Simulation summary

| formula | space group | case | method | result | experiment |
|---|---|---|---|---|---|
| TeSe2 | C2, #5 | - | PBEsol on HSE06 bands+SOC | isotropic average of the electron mobility at T = 300 K 607.4 cm²/(V s); directionally averaged hole mobility at 300 K 123.2 cm²/(V s) | - |
| BTe | R-3m, #166 | - | r2SCAN+D3(BJ) | volume per atom 20.7 Å³/atom | - |
| fluorite-type AuAl2 | - | +1.2% biaxial strain in the (001) plane | EAM (force field) | volume per atom 19.7 Å³/atom | unstrained AuAl2 (Fm-3m): volume = 18.00 Å³/atom (diffraction) |
| Zr4NiCu | Cmmm | - | r2SCAN+rVV10 | computed electronic band gap 0.00 eV | - |
| MnRhBi | F-43m, #216 | - | HSE03 | volume per atom 20.7 Å³/atom | - |
| ordered Sn0.875Si0.125 | R3m, #160 | +1.5% biaxial strain in the (11-20) plane, other dimensions held | r2SCAN | mean NN distance 2.773 angstrom; shortest Si nearest-neighbour distance 2.637 angstrom; distance from Si to its farthest first-shell neighbor 2.772 angstrom | - |
| InHCl | I4/mmm, #139 | - | HSE06 | computed electronic band gap 3.55 eV | - |
| BaB2C2 | I4/mcm, #140 | - | PET-OMAD-S (machine-learned potential) | B0 126 GPa | - |